formula  theory  volume [Å³/atom]  observed
thortveitite-type In2Si2O7  vdW-DF-cx  12.2  volume 11.89 Å³/atom (300 K, diffraction)